Computed values

- CsCl-type MgAg: PBEsol density of states within about 0.2 eV of the Fermi energy 0.285 states/eV per atom, average Fermi velocity 12.87 10⁵ m/s, temperature of fusion (T$_{fus}$) 1098 K; vs measured: melting point 1093 K
- ClF3 (space group Cmc21): HSE06@PBE computed bandgap 4.61 eV